Calculations on ZnAs [Pbca] (-0.8% uniaxial strain along [010]) with DFT (PBEsol) yield a volume of 18.9 Å³ per atom. As measured, unstrained ZnAs (Pbca) has a volume of 19.49 Å³/atom (300 K, diffraction).
Calculations on Ti2Cr [Cmcm] with SevenNet-l3i5 (machine-learned potential) yield a formation energy of -0.05 eV per atom.